DFT results

When unstrained BaS (Fm-3m) is measured, the volume is 32.58 Å³/atom (diffraction). Within PBEsol, NaCl-type BaS (biaxial ε∥ = +1%, (001) plane) is found to have a V/N of 33 A^3/atom. Within PBEsol, Nb2CAs MAX phase (P63/mmc) is found to have a V/N of 14 A^3/atom. Within EAM (force field), monoclinic CoCu (P2/m) is found to have a V/N of 11 A^3/atom. trigonal ordered In0.25Ga0.75S (P3m1) was studied in LDA, where its V/N equals 22 A^3/atom. Within PBE, tetragonal TiHfCN (P4/mmm) (biaxial ε∥ = +2%, (001) plane) is found to have a V/N of 11 A^3/atom. Within LDA, orthorhombic TiIrO4 (Cmmm) (under uniaxial strain of +1% in the [001] direction) is found to have a V/N of 10 A^3/atom. Within MACE-MPA-0 (machine-learned potential), MgZn3O4 (Pmm2) is found to have a V/N of 12 A^3/atom. Within rigid-ion Morse (force field), SnGeSi2O8 (Cmmm) (-1.6% biaxial strain in the (001) plane) is found to have a V/N of 9 A^3/atom. Measurements on unstrained InN (P63mc) find a volume of 15.39 Å³/atom (diffraction). w-InN (biaxial ε∥ = -0.8%, (0001) plane) was studied in PET-OMat-S (machine-learned potential), where its V/N equals 16 A^3/atom. In experiments on unstrained NaSbF6 (Fm-3m), the volume is 17.13 Å³/atom (diffraction). cubic NaSbF6 (Fm-3m) (under uniaxial strain of -0.8% in the [110] direction) was studied in PBEsol, where its V/N equals 19 A^3/atom. As measured, unstrained GaP (F-43m) has a volume of 20.24 Å³/atom (diffraction). rhombohedral GaP (R-3m) (biaxial ε∥ = -0.5%, (11-20) plane) was studied in PBEsol, where its V/N equals 20 A^3/atom. orthorhombic FeNi7 (Cmmm) (under uniaxial strain of +1.2% in the [001] direction) was studied in PET-OMat-S (machine-learned potential), where its V/N equals 11 A^3/atom. Within PBEsol, CuCoAl2 (P4/mmm) is found to have a V/N of 12 A^3/atom. tetragonal Au2ZnHfS4 (I-42m) was studied in r²SCAN, where its V/N equals 22 A^3/atom. trigonal ordered Ge1.5Si0.5C (P3m1) was studied in rVV10, where its V/N equals 16 A^3/atom. tetragonal Ba2PbTi3O9 (P4/mmm) was studied in PBE, where its V/N equals 13 A^3/atom. Within MACE-MPA-0 (machine-learned potential), tetragonal ordered PbHf0.5Ti0.5O3 (P4/mmm) is found to have a V/N of 14 A^3/atom. Within PBEsol, monoclinic RuCoB2 (P2_1/m) is found to have a V/N of 9 A^3/atom. Within PBE+D3(BJ), trigonal CuInP2Se6 (P-31c) (biaxial ε∥ = +1.5%, (0001) plane) is found to have a V/N of 23 A^3/atom. Measurements on K3NaCr2O8 (P-3m1) at ambient pressure find a volume of 15.96 Å³/atom (diffraction). Within PBE, K3NaCr2O8 (P-3m1) (at 4.5 GPa) is found to have a V/N of 15 A^3/atom. Within rigid-ion Morse (force field), K2NiF4-type Sr2ZrO4 (biaxial ε∥ = -1.5%, (001) plane) is found to have a V/N of 15 A^3/atom. In experiments on unstrained MnSe (P63mc), the volume is 24.70 Å³/atom (diffraction). rhombohedral MnSe (R-3m) (biaxial ε∥ = -1.5%, (0001) plane) was studied in PET-OMat-S (machine-learned potential), where its V/N equals 19 A^3/atom. monoclinic In2GaN3 (Cm) was studied in PET-MAD-S 1.6 (machine-learned potential), where its V/N equals 14 A^3/atom. double perovskite Ba2MgMoO6 was studied in r²SCAN, where its V/N equals 13 A^3/atom.